At the SevenNet-l3i5 (machine-learned potential) level, BaLaTi2O5 (P4/mmm) shows a volume of 13.7 Å³ per atom.

At the PET-OMat-S+D3(BJ) (machine-learned potential) level, α-P2Zn3 (P4_2/nmc, no. 137) (+2.4% uniaxial strain along [001]) shows a volume of 18.1 Å³ per atom. As measured, unstrained P2Zn3 (P42/nmc) has a volume of 18.59 Å³/atom (diffraction).

According to GFN1-xTB (tight binding), rhombohedral Bi6GeTe10 (R-3m, no. 166) has a volume of 29.3 Å³ per atom.

According to GGA-PBEsol, LaSc3As4S4 (Pm) has a volume of 19.3 Å³ per atom.

At the r2SCAN+rVV10 level, C12H16CdN2S8 (C2/m) (+1.6% biaxial strain in the (010) plane) shows a volume of 13.7 Å³ per atom.

At the r2SCAN+rVV10 level, trigonal molybdenum tin sulfide (MoSn2S6) (P-31m, no. 162) shows a volume of 21.9 Å³ per atom.

According to GGA-PBEsol, tetragonal La-Pd-Cu-Ga compound La2Pd3CuGa4 (P-4m2, no. 115) (-1.6% uniaxial strain along [100]) has a volume of 18.8 Å³ per atom.

At the r²SCAN level, cubic magnesium tin oxide (Mg6SnO8) (Fm-3m, no. 225) shows a volume of 10.3 Å³ per atom.

According to r²SCAN, tetragonal ordered BaMg0.75Cd0.25 (P4/mmm, no. 123) has a volume of 40.8 Å³ per atom.

According to rVV10, C6H3F3 (C2/c) (at 4.5 GPa) has a volume of 8.8 Å³ per atom. Measurements on C6H3F3 (C2/c) at ambient pressure find a volume of 11.65 Å³/atom (233 K, diffraction).

At the r²SCAN level, tetragonal potassium cobalt fluoride (KCoF3) (P4/mmm, no. 123) shows a volume of 13.1 Å³ per atom. When KCoF3 (Pm-3m) is measured, the volume is 13.49 Å³/atom (diffraction).

According to DFT-LDA, cubic Ru-Fe-Al compound Ru2FeAl (Fm-3m, no. 225) (+0.8% biaxial strain in the (110) plane) (remark: not the ground state) has a volume of 12.6 Å³ per atom.

At the r2SCAN+D3(BJ) level, orthorhombic magnesium cadmium tin oxide (MgCdSn2O4) (Pmm2, no. 25) shows a volume of 16.7 Å³ per atom.

According to PET-OMat-S (machine-learned potential), tetragonal Ta-Cr-Ru compound Ta2CrRu (P4/mmm, no. 123) has a volume of 15.3 Å³ per atom.

At the SevenNet-l3i5 (machine-learned potential) level, tetragonal silver copper aluminum sulfide (AgCuAl2S4) (I-42m, no. 121) (+1.5% biaxial strain in the (001) plane) shows a volume of 20.3 Å³ per atom.

At the GAM level, rhombohedral ordered SnS0.2Te0.8 (R-3m, no. 166) (+2% biaxial strain in the (10-10) plane) shows a volume of 36.3 Å³ per atom.